Sr9Cu2Zn4O14 (C2/m): theory against experiment

Volume. Calculations give 15.39 Å³/atom with r2SCAN and 15.45 Å³/atom with HSE06. In the lab it is 15.44 Å³/atom (diffraction).